* anatase-type ZrO2 (I41/amd): HSE06@PBE calculated smallest direct gap 6.095 eV; vs measured: ZrO2 (monoclinic, P21/c): smallest direct gap 5.3 eV (electron energy loss spectroscopy)
* Mg2Sc2Ag3 (R-3m): rev-vdW-DF2 calculated band gap 0.00 eV
* Ir₂Si (Pnma), Zn_Si center, 1-in-8 replacement: HSE06 (remark: doubtful: it includes the strain energy of another functional's geometry) substitution energy 1.60 eV
* NbMo3S2Se6 (P3m1), neutral Mo interstitial, 36-atom cell: r2SCAN+rVV10 maximum change in position of a host atom 1.470 Å
* ScRu2Bi (Fm-3m), (110) surface, 6.8 Å film: LDA work function Φ 4.02 eV
* InP (indium monophosphide), (110)-oriented surface, 14.5 Å thick film: r²SCAN calculated band gap 1.37 eV; vs measured: bulk InP (sphalerite, F-43m): band gap 1.35 eV (at Γ)
* CeSi₂ (cerium disilicide) (I4₁/amd), (110)-oriented surface, 7.1 Å thick film: r2SCAN+SOC (remark: doubtful: the average over energy may be far from the value at the Fermi level itself, and can even change the other way) electronic DOS in a window of about ±0.2 eV centered on the Fermi energy 2.029 states/eV per atom
* GaZnNO (010) surface (Pmc2₁), 5.6 Å thick film: GGA-PBEsol surface formation energy 1.32 J m⁻²
* Sr2Ca2S3O (Imm2): LMBJ calculated band gap 3.71 eV
* ZnPdY (P31m), Ga_Zn center, 1-in-9 replacement: TM electronic DOS in a window of about ±0.4 eV centered on the Fermi energy 0.660 states/eV per atom
* orthorhombic NiGe (Pnma), (110) surface, 7.2 Å film: BEEF-vdW electronic DOS in a window of about ±0.2 eV centered on the Fermi energy 0.557 states/eV per atom
* AsP (P3m1), isolated sheet, 2 layers thick: r²SCAN (remark: doubtful) electron affinity 4.73 eV
* Ni₂HfSi₂ (I4/mmm): LAK electronic DOS in a window of about ±0.4 eV centered on the Fermi energy 0.541 states/eV per atom
* CoCuK₂H₆, slab model of the (112̄0) surface, with a thickness of about 11 Å, orientation given in the ordered crystal's own axes: r²SCAN electron affinity 1.86 eV
* TaO₂I (Cmcm): LDA hole effective mass (harmonic mean over directions) 0.764 m_0
* α2-trititanium aluminide (101̄0) surface, 9.9 Å thick film: GGA-PBEsol work function Φ 3.49 eV
* YAuSi (P-62m), (10-10) surface, 18.0 Å film: HSE12 calculated band gap 0.00 eV
* delafossite silver indium oxide, Al_In center, 1-in-7 replacement: r²SCAN calculated largest gap near E_F 0.877 eV, calculated highest occupied to lowest unoccupied eigenvalue gap 0.877 eV; vs measured: undoped AgInO2 (3-layer polytype, R-3m): band gap 2.05 eV (powder, diffuse reflectance)
* LaMgNO (Pca2₁), Sb_Mg center, 1-in-8 replacement: AM05 (remark: doubtful: the moment doesn't fit the electron count, so bands are partly filled on this k-mesh) M_tot per cell 0.817 μ_B, max. atomic spin moment m_s 0.251 μ_B
* In₂YKI₆ (R3): HSE06 calculated largest gap near E_F 3.351 eV, calculated highest occupied to lowest unoccupied eigenvalue gap 3.351 eV
* GeSeTe (I2₁2₁2₁): evGW0@PBEsol calculated band gap 0.93 eV
* CsTaP2O8 (C2/m), F substituting for O (site 2 of 3), 1 in 24: LDA (remark: doubtful: a missing or small moment may come from starting with too little spin, or none) M_tot per cell 0.000 μ_B, max. atomic spin moment m_s 0.000 μ_B
* MgHfO3 (R-3), (10-11) surface, 13.1 Å film: HSE06 electron affinity 2.06 eV
* zircon-type ytterbium vanadate (110) surface, 4.9 Å thick film: GGA-PBEsol magnetization M 0.17 μ_B/atom
* Sc₄SeS₃Te₂ (Cm): LDA (remark: doubtful: the gap is so narrow that the bands may be inverted) electron effective mass m* 0.51 m_0
* L1₁-ordered CuPt, Au_Pt center, 1-in-16 replacement: GGA-PBEsol (remark: doubtful) substitution energy 0.40 eV
* PbBaCl₄ (P4/mmm), neutral V_Cl center, simulation box of 24 atoms: r²SCAN calculated largest gap near E_F 2.909 eV, calculated highest occupied to lowest unoccupied eigenvalue gap 0.398 eV
* PtSn4-type Sn₄Ir (010) surface, 17.2 Å thick film: vdW-DF-cx (remark: doubtful) electronic DOS in a window of about ±0.2 eV centered on the Fermi energy 0.341 states/eV per atom
* RhLaSr₂ (112̄0) surface (R3m), 10.4 Å thick film: HSE03 (remark: doubtful: it includes the strain energy of another functional's geometry) surface formation energy 0.49 J m⁻²
* In₂Y₆C (111) surface (Fm3̄m), 11.2 Å thick film: r2SCAN+D3(BJ)-ATM+SOC (remark: doubtful: it includes the strain energy of another functional's geometry) surface formation energy 1.15 J m⁻²
* Ti₂V₂O₇ (010) surface (P1̄), 15.0 Å thick film: HSE06 (remark: doubtful: the cells may be in different spin or electronic states, so their differences needn't come from the stated change) ionization potential (IP) 6.63 eV
* TiRhSi (Pnma): r²SCAN elastic Debye temperature θ_D 518.5 K